Computed values

Within DFT-r2SCAN, Tl5SbO5 (space group Cmc21) is found to have a Λ at κ_cum/κ_L = 0.5 (r2SCAN phonon BTE, 300 K) of 5.0 nm and a 4-phonon to total scattering rate ratio for heat-carrying modes (phonon BTE, r2SCAN, 300 K) of 20.7 %.

Within DFT-r2SCAN, CaN2Zn2 (0001) (space group P-3m1) is found to have an IE (semilocal DFT) of 3.94 eV and a CBM depth below vacuum (semi-local functional) of 2.81 eV.

Within optB86b-vdW, SSi (space group Pnma) is found to have a decomposition energy ΔE_d (compound minus competing phases) of 205 meV/atom and a DOS at the Fermi level of 0.03 per eV per atom.

AgCs2TaTe4 (space group Fddd) was studied in DFT-HSE06, where its calculated min. direct gap equals 2.34 eV.

Y5GaTe5 (space group C2/m) was studied in DFT-r2SCAN (remark: without scattering by electrons; metallic, and in good metals electrons carry most of the heat; the lattice part leaves out scattering by electrons, so may be too high), where its phononic thermal conductivity κ_ph parallel to the crystallographic a axis at room temperature from the BTE at the r2SCAN level equals 3.95 W m-1 K-1, its lattice thermal cond. κ_latt ∥ b (T = 300 K, r2SCAN, Boltzmann eq.) equals 7.72 W m-1 K-1, its κ_L along c at room temperature (r2SCAN-BTE) equals 4.27 W m-1 K-1, its mean κ_lat at room temperature with no phonon–isotope scattering (r2SCAN phonon BTE) equals 5.40 W m-1 K-1 and its maximum directional lattice thermal conductivity at room temperature from the Boltzmann transport equation with r2SCAN equals 7.72 W m-1 K-1.

Within Boltzmann equation in r2SCAN, BiMgO3 (space group R3) is found to have a Wigner coherence term as a fraction of the total lattice thermal conductivity at room temperature (r2SCAN, Boltzmann transport) of 12.00 %, a κ_ph anisotropy ratio (max/min, 300 K, r2SCAN-BTE) of 1.03, a smallest principal value of the lattice thermal conductivity tensor at room temperature from the Boltzmann transport equation with r²SCAN of 3.49 W m-1 K-1, a r2SCAN BTE mode-averaged phonon linewidth normalized by frequency at room temperature of 3.10 % and a lattice thermal conductivity (κ_xx + κ_yy + κ_zz)/3 at room temperature in r2SCAN of 3.53 W m-1 K-1.

Within DFT-r2SCAN, AgLuTe2 (10-12) (space group P3m1) is found to have an E_surf of 0.31 J m⁻².

Within G₀W₀@r2SCAN, BMoTc (space group Cmcm) is found to have a G0W0 quasiparticle lifetime of electrons 2 eV above the Fermi level of 4.9 fs, an inelastic mean free path (IMFP) of 2 eV electrons from G₀W₀ of 1.77 nm, an inelastic mean free path (IMFP) of 5 eV electrons from G₀W₀ of 1.0 nm, a quasihole lifetime at 2 eV from one-shot GW of 7.9 fs and an inelastic scattering length of holes at 2 eV in the G0W0 approximation of 3.8 nm.

As measured, KLaTe2 (R-3m) has a volume of 38.36 Å³/atom (diffraction). KLaTe2 (space group R-3m) was studied in DFT-r2SCAN, where its atomic volume equals 39.3 Å^3/atom.

Within vdW-DF3-opt2, ClK2N2 (space group C2/m) is found to have a formation enthalpy of -1.00 eV/atom.

Within r2SCAN+U, MnPtSO6 (space group P-31c) is found to have a maximum magnetic moment on an individual atom of 4.30 μB, a magnetization of 0.00 T and a ferromagnetic stabilization energy relative to the lowest competing magnetic order of -4 meV per magnetic atom.

Ge3O8Sr2 (space group P63mc) was studied in DFT-HSE06, where its phonon thermal conductivity along a at room temperature from the BTE with HSE06 force constants equals 3.61 W m-1 K-1, its phononic thermal conductivity κ_ph parallel to the crystallographic b axis at room temperature from the BTE at the HSE06 level equals 3.61 W m-1 K-1, its HSE06 lattice thermal conductivity κ_lat in the c direction at room temperature from the phonon Boltzmann equation equals 3.70 W m-1 K-1, its phonon mean free path at 50% cumulative lattice thermal conductivity at room temperature (BTE, HSE06) equals 28.5 nm, its orientation-averaged phonon thermal conductivity at room temperature excluding phonon-isotope scattering (BTE with the HSE06 hybrid functional) equals 3.67 W m-1 K-1 and its four-phonon scattering fraction for heat-carrying phonons at room temperature (BTE, HSE06) equals 2.5 %.

Cd4HgTe5 (space group R3m) was studied in DFT-r2SCAN, where its optical permittivity ε_opt equals 8.78, its min ω_opt(Γ) equals 18 1/cm and its highest vibrational frequency equals 160 1/cm.

DySe (space group Fm-3m) was studied in isotropic Eliashberg theory in r2SCAN, where its isotropic Migdal–Eliashberg critical temperature equals 4.9 K.

zinc-blende BSb (gap: HSE06, wavelength: 193, period: 100, width: 30, height: 150) was studied in r2SCAN with the gap of HSE06, with independent particles, where its film refractive index at 193 nm equals 2.26 and its imaginary part of the film's refractive index at 193 nm equals 3.21.

chalcopyrite As2CdSn (space group I-42d) was studied in DFT-r2SCAN, where its atomic volume equals 28.4 Å^3/atom.